Al2AsSb [P3m1] (-3% biaxial strain in the (0001) plane) was studied in r2SCAN meta-GGA (remark: without LO-TO splitting), where its highest-frequency Γ mode without LO–TO splitting equals 389 1/cm. Within DFT-LDA, Si7C [P-43m] (remark: doubtful) is found to have a DOS near EF (about ±0.2 eV) of 0.049 states/eV per atom. Within GFN1-xTB (tight binding), Ga4Al4P7As [P3m1] is found to have a volume of 22 Å^3/atom. orthorhombic ordered CdS0.25Te0.75 [Pmm2] (with the lattice vectors of Hg4STe3) was studied in DFT (PBEsol), where its G_VRH equals 15.18 GPa, its Young's modulus (Voigt–Reuss–Hill average) equals 40.63 GPa, its Poisson's ratio (Voigt–Reuss–Hill average) equals 0.338, its isotropic aggregate VP equals 3.334 km s⁻¹ and its shear sound speed (polycrystalline) equals 1.649 km s⁻¹. Within WC, tetragonal Pd2IrCo2Si5 [P4mm] is found to have a calculated band gap of 0.0 eV. Within HSE06@PBE, monoclinic Ga2YN3 [Cm] (under 7.5 GPa) is found to have a calculated band gap of 2.6 eV. rhombohedral CoRh [R-3m] was studied in DFT (PBEsol), where its volume equals 12 Å^3/atom. Within DFT (PBEsol), GaAl4As5 [R3m] (+1.2% uniaxial strain along [0001]) is found to have a mean lateral strain ε_lat of -0.242 %. Within DFT (PBEsol), LiBGeO4 [I-4] (+4.5% shear strain between [110] and [001]) is found to have a strain-induced change in total energy of 4.518 meV/atom and a shear stress σs of 3.165 GPa. tetragonal WHfS4 [P-4m2] was studied in PET-OMat-S (machine-learned potential), where its lowest optical-branch frequency at the BZ center (negative for an imaginary mode) equals -66.07 1/cm. triclinic Ti5HfN6 [P-1] was studied in MACE-MPA-0 (machine-learned potential), where its G_VRH equals 150.4 GPa, its Young's modulus (Voigt–Reuss–Hill average) equals 375.7 GPa, its Poisson's ratio (Voigt–Reuss–Hill average) equals 0.249, its isotropic aggregate VP equals 8.037 km s⁻¹, its shear sound speed (polycrystalline) equals 4.648 km s⁻¹ and its ΘD (elastic) equals 713.6 K. Within DFT (PBE), monoclinic Ni5Te8 [C2/m] (with the lattice vectors of Ni5Se8) is found to have an average nearest-neighbor distance ⟨dNN⟩ of 2.463 Å and a mean distance between the Te site and its first-shell neighbors of 2.490 Å. Cd2SeTe [R3m] (-1% biaxial strain in the (0001) plane) was studied in DFT (PBE), where its volume equals 33 Å^3/atom. rutile titanium(IV) oxide (+1.5% (001) biaxial strain) was studied in GFN1-xTB (tight binding), where its volume equals 9 Å^3/atom. In the lab, unstrained TiO2 (P42/mnm) shows a volume of 10.39 Å³/atom (300 K, diffraction). Within GW (G0W0@PBE), zinc-blende GeC [F-43m] (+2% biaxial strain in the (001) plane) is found to have a calculated band gap of 1.9 eV. cubic Pt2Mg [Fd-3m] was studied in PET-OMAD-S (machine-learned potential) (remark: without LO-TO splitting), where its highest-frequency Γ mode without LO–TO splitting equals 277 1/cm. Within DFT (PBE), a two-dimensional crystal of Bi3SbS3Te3 (biaxial strain ε∥ = +1%) is found to have a me* of 0.11 m_0. Within PET-OMat-S (machine-learned potential), tetragonal Cu3NiRu [I4mm] is found to have a lowest optical-branch frequency at the BZ center (negative for an imaginary mode) of 91.67 1/cm. Within rVV10, C14 Fe2Ti is found to have a DOS near EF (about ±0.4 eV) of 1.310 states/eV per atom, a spin polarization around the Fermi energy of -9.70 % and a max. atomic spin moment ms of 0.866 μ_B. Measurements on it find an ordered moment of 1.4 μB (for Fe, the largest, on the 6h site, at 4 K). Within r2SCAN meta-GGA, trigonal VCdNaF6 [P-31c] is found to have a max. atomic spin moment ms of 1.850 μ_B. Within PBE+U, RbDyCoO3 [C2/m] is found to have a lattice parameter along the a axis of 12.81 Å, a b of 3.911 Å, a c lattice constant of 7.740 Å and a conventional-cell β of 103.9 degrees. tetragonal CoCrLi2P2 [P-4m2] was studied in PET-OMat-S (machine-learned potential), where its bulk modulus B0 equals 61 GPa. Within DFT (PBE), tetragonal Ga2In4Sb3As3 [P-4m2] is found to have a volume of 31 Å^3/atom. Ga [Cmce] was studied in RPBE+D3, where its DOS near EF (about ±0.2 eV) equals 0.215 states/eV per atom.